pseudolyonsite (Cu3O8V2), lithium dopant on a copper site (Li_Cu) (site 2 of 2), site fraction 1/6; hybrid DFT (HSE06) (remark: not the ground state; doubtful); calculated width of the largest electronic gap close to E_F: 1.342 eV; vs lab value: undoped Cu3O8V2 (phase not stated): band gap = 2.28 eV (hydrothermal synthesis with PVP)
AsBaHMg (P4/nmm, tetragonal); DFT (LDA); calculated width of the largest electronic gap close to E_F: 1.362 eV; calculated gap between the highest occupied and lowest unoccupied levels: 1.362 eV
Al2As2GaP (P3m1, trigonal), antimony dopant on a phosphorus site (Sb_P) (next to 1 Al and 3 Ga), site fraction 1/8; HISS+SOC; calculated width of the largest electronic gap close to E_F: 1.928 eV; calculated gap between the highest occupied and lowest unoccupied levels: 1.928 eV
Cs3RbCd2Pb2 (Pm); hybrid DFT (HSE06); calculated width of the largest electronic gap close to E_F: 0.508 eV; calculated gap between the highest occupied and lowest unoccupied levels: 0.508 eV
ordered GaP0.5As0.5 (Pmc21, orthorhombic), aluminum dopant on a gallium site (Al_Ga) (site 4 of 4), 6.25% Al substitution; DD-RSH-CAM+SOC; calculated width of the largest electronic gap close to E_F: 1.916 eV; calculated gap between the highest occupied and lowest unoccupied levels: 1.916 eV; vs lab value: undoped GaP0.5As0.5 (alloy, F-43m): band gap = 2.0 eV (300 K)
Fe3H2Na3O22Se6 (P1, triclinic), small pair separation; hybrid DFT (HSE06) (remark: doubtful); calculated width of the largest electronic gap close to E_F: 1.115 eV
HgZn5S4Se2 (P1), neutral Hg-on-S antisite (site 1 of 4), 24-atom cell; HSEsol; calculated width of the largest electronic gap close to E_F: 0.824 eV; calculated gap between the highest occupied and lowest unoccupied levels: 0.210 eV
wurtzite-stannite CdCu2S4Si; N12-SX; calculated width of the largest electronic gap close to E_F: 2.408 eV; calculated gap between the highest occupied and lowest unoccupied levels: 2.408 eV; vs lab value: band gap = 2.45 eV (wurtz-stannite, 300 K, indirect)
B2BeC2 (Pmmn, orthorhombic), mercury dopant on a boron site (Hg_B) (site 3 of 3), site fraction 1/16; hybrid DFT (HSE06); calculated width of the largest electronic gap close to E_F: 0.488 eV; calculated gap between the highest occupied and lowest unoccupied levels: 0.000 eV; total magnetization of the cell: 1 Bohr magnetons; maximum local spin moment: 0.173 Bohr magnetons
Cu2ZnSnS4 (Pmn21); hybrid DFT (HSE06) (remark: doubtful); calculated width of the largest electronic gap close to E_F: 1.264 eV
In6SSe5 (P3m1, trigonal); HSE06+D3(BJ); calculated width of the largest electronic gap close to E_F: 1.188 eV; calculated gap between the highest occupied and lowest unoccupied levels: 1.188 eV
Al2Ga3In3P8 (Pm, monoclinic), silicon dopant on a gallium site (Si_Ga) (site 1 of 3), site fraction 1/6; DSH; calculated width of the largest electronic gap close to E_F: 1.204 eV; calculated gap between the highest occupied and lowest unoccupied levels: 0.000 eV